Calculated properties

Compound, Space group, Functional, Remark, Average volume per atom [Å³/atom], observed
O₂Ti, I4̄2d, PBEsol, -, 24.2, O2Ti (P42/mnm): volume 10.39 Å³/atom (diffraction)
alpha-quartz O₂Si, -, Vashishta (force field), -, 12.6, volume 12.56 Å³/atom (diffraction)
CuPt-ordered GaP₀.₅As₀.₅, R3m, PBEsol, -, 21.3, -
Al₂B₂PSb₃, Fmm2, MACE-MPA-0 (machine-learned potential), -, 21.2, -
ordered Mo₀.₅W₀.₅Si₂, Cmmm, PBEsol, -, 13.3, -
LiLaSb2, P4/nmm, PBEsol, -, 25.6, -
GeLi₂S₄Sr, I4̄2m, PET-OMAD-S (machine-learned potential), -, 20.4, "volume 20.73 Å³/atom (293 K, diffraction)"
Al, -, PBEsol, -, 16.2, volume 16.41 Å³/atom (diffraction)
ordered Hg₀.₅Zn₀.₅S, P3m1, PBE, -, 23.4, -
ZrMo2O8, P-3m1, PBE+D3(BJ), -, 16.1, ZrMo2O8 (C2/c): volume 13.00 Å³/atom (diffraction)
GeHfO₄, F222, SevenNet-l3i5 (machine-learned potential), -, 12.6, GeHfO4 (I41/a): volume 10.34 Å³/atom (diffraction)
K₆NbSbSe₈, R3, PBEsol, -, 31.4, -
IrPtSi₂, P2₁/m, PW91, -, 15.1, -
Nb₂S₃Se₄TeW₂, Cm, GFN1-xTB (tight binding), -, 17.7, -
Cl₃RbSr, P4/mbm, PET-MAD-S 1.6 (machine-learned potential), -, 34.1, -
ordered Ta₀.₅Nb₀.₅N, Amm2, PBE, -, 10.9, -
CdMgSSe, P3m1, PBE+D3(BJ), -, 25.8, -
CrF₆KRb, F4̄3m, PBEsol, doubtful, 16.0, -
Si4Sn3Ge, Pm-3m, PBE, -, 21.6, -
Cd2HgZn2S5, R3m, PET-MAD-S 1.6 (machine-learned potential), -, 23.1, -
rock-salt NbC, Fm-3m, RPBE, -, 11.6, volume 11.16 Å³/atom (diffraction)
CN₃Nb₄, Pm3̄m, PBEsol, -, 10.6, -
MoTa₂W₂, Cm, PBEsol, -, 16.3, -
FeB-type LaSi, Pnma, PET-OMAD-S (machine-learned potential), -, 24.8, volume 25.16 Å³/atom (diffraction)